First-principles data

| formula | symmetry | functional | remark | computed bandgap [eV] | experiment |
|---|---|---|---|---|---|
| Rb3V5O14 | P31m, trigonal | G0W0 with spin-orbit coupling | - | 3.73 | - |
| Ho5Rh2O12 | C2/m, monoclinic | r²SCAN | 4f levels left out | 0.00 | - |
| Sr2Zn3O5 | Immm, orthorhombic | HSEsol | - | 1.98 | - |
| Li2ZrN2 | P-3m1, trigonal | HSE | - | 2.78 | - |
| MnFe5 | Amm2 | r²SCAN | - | 0.00 | - |
| ZrTaTe4 | P-3m1 | r2SCAN+D4 | - | 0.00 | - |
| AgBi3S5 | C2/m, monoclinic | r2SCAN+rVV10 | - | 0.68 | band gap 0.6 eV (polycrystal, 295 K, diffuse reflectance absorption edge) |
| Pt15TcSe16 | Fmmm | HSE | - | 0.56 | - |